{"formula": "cubic Pb2Si", "sg": "Fm-3m", "xc": "DFT (PBEsol)", "calculated bandgap energy [eV]": 0.00}
{"formula": "brannerite-type ThTi2O6", "xc": "SG4", "calculated bandgap energy [eV]": 2.97}
{"formula": "orthorhombic AgInS2", "case": "(100) facet, 3.5 Å film", "measured": "bulk AgInS2 (Pna21): band gap = 1.98 eV (300 K, polarized electroreflectance)", "xc": "hybrid DFT (HSE06)", "calculated bandgap energy [eV]": 3.06}
{"formula": "tetragonal SrPb2SnTe4", "sg": "P4/mmm", "xc": "DD-r2SCANH", "calculated bandgap energy [eV]": 1.10}
{"formula": "W2Pt4Ni3", "case": "(100)-oriented film, about 8 Å thick (on the ordered crystal's own axes), with Co for the outermost Ni", "xc": "hybrid DFT (HSE06)", "calculated bandgap energy [eV]": 0.00}
{"formula": "orthorhombic Li4CuNCl2", "sg": "Immm", "case": "(100) facet, 3.6 Å film", "xc": "DFT (r2SCAN)", "calculated bandgap energy [eV]": 1.96}
{"formula": "ScSbTe3", "sg": "Pnma", "case": "(010) surface, 4.2 Å film", "xc": "hybrid DFT (HSE06)", "calculated bandgap energy [eV]": 1.65}
{"formula": "Tl2TeCl2Br4", "sg": "C2/m", "case": "(001) surface, 12.1 Å film", "xc": "WC", "calculated bandgap energy [eV]": 2.21}